In the lab, unstrained NaCoZr2F11 (C2/m) shows a volume of 13.98 Å³/atom (293 K, diffraction). NaCoZr$_{2}$F$_{11}$ in No. 12 (uniaxially strained by -2% along [010]) was studied in PET-OMat-S (machine-learned potential), where its volume per atom equals 14.6 Å³/atom. Within PBEsol, SiO$_{2}$ in No. 180 (uniaxially strained by -0.75% along [1$\bar{1}$00]) is found to have a strain energy of 0.339 meV atom⁻¹ and a uniaxial stress (+ tensile, − compressive) of -0.916 GPa. Measurements on unstrained AgCdVO4 (Pnma) find a volume of 13.29 Å³/atom (diffraction). Within SevenNet-0 (machine-learned potential), AgCdVO$_{4}$ in No. 62 (uniaxially strained by -3.6% along [001]) is found to have a volume per atom of 13.9 Å³/atom. CdIn$_{2}$Se$_{2}$Te$_{2}$ in No. 5 (uniaxially strained by +1.5% along [100]) was studied in PBE, where its conduction-band effective mass equals 0.11 mₑ. Mg$_{2}$ZrSiO$_{6}$ in No. 146 was studied in LDA (remark: doubtful: it includes the strain energy of another functional's geometry), where its enthalpy of formation equals -3.23 eV/atom. Within MACE-MPA-0 (machine-learned potential), YGaAl$_{2}$N$_{4}$ in No. 6 is found to have a bulk modulus B$_{0}$ of 150 GPa. Within PBEsol, Sc5InN6 in C2/m is found to have an enthalpy of formation of -1.72 eV/atom. Within PBE+D3(BJ), LiAuPbAl in No. 216 is found to have a density of states within about 0.2 eV of the Fermi energy of 0.420 states/eV per atom and a Fermi velocity averaged over the Fermi surface of 9.101 10⁵ m/s. Within PBEsol, a free-standing 2D crystal of Hf$_{2}$TiSnS$_{8}$ (remark: doubtful: the differences between the cells may be largely numerical noise or rounding) is found to have an orientationally averaged effective hole mass (harmonic average) of 0.333 mₑ. Ni$_{3}$Al$_{5}$ in No. 123 ((001) biaxial strain, ε = +2%) was studied in LDA (remark: doubtful: the k-mesh, or the interpolation on it, may be too coarse), where its density of states within about 0.2 eV of the Fermi energy equals 0.292 states/eV per atom. K2PbBrF6 in Fm-3m was studied in LDA, where its calculated band gap equals 0.00 eV. Within LAK, ordered W$_{0.25}$Mo$_{0.75}$Se$_{0.5}$Te$_{1.5}$ in No. 156 (remark: doubtful: the gap is so narrow that the bands may be crossed or inverted) is found to have a calculated minimum direct band gap of 0.119 eV. Mg$_{2}$ZnO$_{3}$ in No. 187 (under biaxial strain of +1% in the (0001) plane, other dimensions fixed) was studied in LDA, where its orientationally averaged effective hole mass (harmonic average) equals 1.628 mₑ. Within B3LYP, Pb2SnTiO6 in Imm2 is found to have a calculated band gap of 4.43 eV. LiAsO$_{3}$ in No. 160 was studied in SevenNet-l3i5+D3(BJ) (machine-learned potential) (remark: doubtful: it relaxed to a cell whose proportions differ from the given one's by over 8%), where its enthalpy of formation equals -1.29 eV/atom. Within PBE, PbAs$_{2}$S$_{4}$ in No. 62 (-2.25% [001] uniaxial strain, lateral dimensions fixed) is found to have an orientationally averaged effective hole mass (harmonic average) of 0.816 mₑ, a strain energy of 1.606 meV atom⁻¹ and a uniaxial stress (+ tensile, − compressive) of -0.940 GPa.